DFT results

Crystal, Space group, Method, Volume [Å³/atom], experiment
C10H2Br2O2S2, C2/c, HSE06+D3, 15.6, "volume 14.72 Å³/atom (100 K, diffraction)"
La2PdAgO6, "R-3, rhombohedral", DFT (PBEsol), 13.0, -